* Fe5B2Si (I4/mcm), at 3 GPa: GGA-PBEsol atomic volume 9.4 Å3/atom
* β-USi2 (P6/mmm), +1% biaxial strain in the (10-10) plane: PET-OMat-S (machine-learned potential) atomic volume 18.0 Å3/atom; vs lab value: unstrained USi2 (P6/mmm): volume = 20.08 Å³/atom (diffraction)